With DFT-PBEsol, we obtain for AgLa2Zn3Al4 (P-4m2) a lowest optical phonon at the zone centre (negative if imaginary) of 67.33 cm⁻¹, a resistivity from phonons at 300 K (in the basal plane) of 17.18 μΩ cm, a resistivity from phonons at 300 K (along c) of 24.39 μΩ cm, an electron-phonon coupling constant λ of 0.302 and an electrons' mean free path at 300 K of 8.931 nm.
Calculations on AgInTe2O8 (C2/m) (+3% biaxial strain in the (001) plane) with DFT (r2SCAN) (remark: doubtful: it relaxed to a cell whose proportions differ from the given one's by over 8%) yield a lowest optical phonon at the zone centre (negative if imaginary) of 51.80 cm⁻¹.
With DFT (r2SCAN), we obtain for Ta2O5 (C2/m) (+1% biaxial strain in the (100) plane) a lowest optical phonon at the zone centre (negative if imaginary) of 101.6 cm⁻¹, a mean electronic relative permittivity of 3.515 and a long-wavelength refractive index (mean over directions) of 1.875. As measured, unstrained Ta2O5 (phase not stated) has an electronic permittivity of 4.84 (refractive index squared) and a refractive index of 2.28 (at 400 nm).
Calculations on TiZr2Se3S3 (P1) (keeping the HfZr2Se3S3 lattice) with rVV10 yield a lowest optical phonon at the zone centre (negative if imaginary) of 43.91 cm⁻¹.
With r²SCAN+D4, we obtain for KCuCl2 (I-42d) (-0.75% biaxial strain parallel to (001)) a lowest optical phonon at the zone centre (negative if imaginary) of 48.97 cm⁻¹, a mean electronic relative permittivity of 3.166 and a long-wavelength refractive index (mean over directions) of 1.779.
With DFT-PBEsol, we obtain for Zr3GeO8 (I-42m) (-2% biaxial strain in the (110) plane) a lowest optical phonon at the zone centre (negative if imaginary) of 125.1 cm⁻¹, a mean electronic relative permittivity of 5.261 and a long-wavelength refractive index (mean over directions) of 2.294.
With DFT-PBEsol, we obtain for Cd3Zn2Te5 (R3m) a lowest optical phonon at the zone centre (negative if imaginary) of 22.25 cm⁻¹.
Calculations on ordered Hg0.4Zn0.6S0.4Te0.6 (Imm2) (+1% uniaxial strain parallel to [100]) with Stillinger-Weber (force field) yield a lowest optical phonon at the zone centre (negative if imaginary) of 38.53 cm⁻¹.
With rVV10, we obtain for HP1-silicon disulfide (P21/c) (4 GPa) a lowest optical phonon at the zone centre (negative if imaginary) of 95.63 cm⁻¹.
Calculations on gamma-tellurium dioxide (P212121) (-3.6% uniaxial strain parallel to [100]) with DFT (r2SCAN) yield a lowest optical phonon at the zone centre (negative if imaginary) of 59.73 cm⁻¹, a mean electronic relative permittivity of 4.718 and a long-wavelength refractive index (mean over directions) of 2.172. Measurements on unstrained TeO2 (alpha, tetragonal paratellurite, P41212) find an electronic permittivity of 5.38 (single crystal, along c, 300 K, FT-IR reflectance). Measurements on unstrained TeO2 (paratellurite, P41212) find a refractive index of 2.41 (single crystal).
With DFT (r2SCAN), we obtain for beta-NiMn ([001] axis strained by +4.5%, remaining dimensions unchanged) a lowest optical phonon at the zone centre (negative if imaginary) of 238.8 cm⁻¹.
With MACE-MPA-0 (machine-learned potential), we obtain for Eu3Sn2Se2Te3 (R3m) a lowest optical phonon at the zone centre (negative if imaginary) of 24.80 cm⁻¹.